Simulation summary

crystal; symmetry; system; lab value; functional; remark; result
rhombohedral K3NaCrCl6; R-3m; -; -; LAK; -; "density of states within about 0.4 eV of the Fermi level 0.241 states/eV per atom; spin polarisation near the Fermi level 100 %; largest spin moment on one atom 3.757 μB"
cubic BaTiO3; Pm-3m; -; BaTiO3 (P4mm): highest zone-centre phonon = 515 cm⁻¹ (single crystal, Raman); PBEsol; without LO-TO splitting; highest zone-center phonon 467 cm⁻¹
gamma-NaFeO2; -; initialized in the P41212 phase; NaFeO2 (R-3m): saturation moment per atom = 1.25 μB (in a saturating field, pulsed-field magnetization to 25 T); SCAN; not the ground state; magnetic moment 1.25 μB per atom
rhombohedral Pb5Zr3Hf2O15; R3m; -; -; MACE-MPA-0 (machine-learned potential); -; formation energy -2.65 eV per atom
ordered HfTe1.5Se0.5; -; free-standing 2D crystal; -; HSEsol; doubtful: the step to a band edge, which was taken from another method's bands, may not hold here; calculated band gap 0.15 eV
breithauptite (NiSb); P63/mmc; +2% uniaxial strain along [0001], other dimensions held; -; PBEsol; -; lowest optical phonon at the zone centre (negative if imaginary) 131.7 cm⁻¹
orthorhombic InSbPAs; Pmm2; -; -; PET-OMAD-S (machine-learned potential); -; formation energy 0.00 eV per atom
zinc-blende CuBr; -; -; C11 = 43.5 GPa, C12 = 34.9 GPa, C44 = 14.7 GPa; LDA; -; "shear modulus (Hill average) 10.19 GPa; Young's modulus (Hill average) 29.17 GPa; elastic constant C11 76.60 GPa; elastic constant C12 66.78 GPa; elastic constant C44 16.55 GPa"
rhombohedral Hg4CdSeTe4; R3m; -; -; Stillinger-Weber (force field); -; elastic constant C44 14.49 GPa
Mg3CdO4; Cm; at 2 GPa; -; PBEsol; -; hole mass (harmonic mean over directions) 2.260 m_e
orthorhombic CsMnTlO3; Cmcm; -; -; PBE+U; -; formation energy -1.52 eV per atom
hexagonal close-packed Pd; -; -; Pd (Fm-3m): volume = 14.75 Å³/atom (diffraction); PBE; -; volume 15.4 Å³ per atom
tetragonal BaAl4; I4/mmm; P = 1 GPa; "BaAl4 (I4/mmm) at ambient pressure: density = 3.54 g/cm³ (X-ray density); BaAl4 (body-centred tetragonal, I4/mmm) at ambient pressure: a = 4.54, c = 11.16 Å"; r2SCAN; -; "lattice constant a 4.528 Å; lattice constant c 11.28 Å; density 3.521 g/cm³; mean distance to the nearest neighbour 2.851 Å; shortest distance from Ba to its first shell of neighbours 3.473 Å; longest distance from Ba to its first shell of neighbours 3.617 Å"
orthorhombic InNa3Se2; Pmmm; P = 1 GPa; -; r2SCAN; doubtful: the k-mesh, or the interpolation on it, may be too coarse; volume 29.8 Å³ per atom
trigonal MgCu2N2; P-3m1; -; -; PBE; -; "density 5.591 g/cm³; mean distance to the nearest neighbour 2.032 Å; lattice constant a 3.147 Å; lattice constant c 6.215 Å; mean distance from the Cu site to its 3 nearest neighbours 1.972 Å"
tetragonal Ag3MnO3; P42/mnm; -; -; PBE+U; -; volume 14.5 Å³ per atom
rhombohedral Ga2InN3; R3; uniaxial [0001] strain of +0.8%; -; r2SCAN; -; mean transverse strain -0.181 %
hexagonal ordered W0.5Mo0.5S2; P-6m2; -; -; PBE+rVV10L; -; hole mass (harmonic mean over directions) 0.794 m_e
NaLaTi2O6; I-42m; +1.2% biaxial strain in the (001) plane; -; MS2; -; calculated band gap 2.39 eV
β-GaSe; -; -; highest zone-centre phonon = 306.4 cm⁻¹ (hexagonal layered (beta), single crystal, Raman scattering); BLYP+D3; without LO-TO splitting; highest zone-center phonon 298 cm⁻¹
monoclinic Ti3W9Al4; C2; -; -; EAM (force field); -; "shear modulus (Hill average) 91.69 GPa; Young's modulus (Hill average) 243.6 GPa"
CdZnS2; R3m; -1.5% biaxial strain in the (10-10) plane; -; PBEsol; -; lowest optical phonon at the zone centre (negative if imaginary) 49.10 cm⁻¹
PbS; Fm-3m; on the lattice of PbSe; unstrained PbS (NaCl type, Fm-3m): band gap = 0.42 eV (300 K, direct); MS2; -; calculated band gap 0.79 eV
AlAgCu; Imma; -; -; LDA; -; density of states within about 0.2 eV of the Fermi level 0.262 states/eV per atom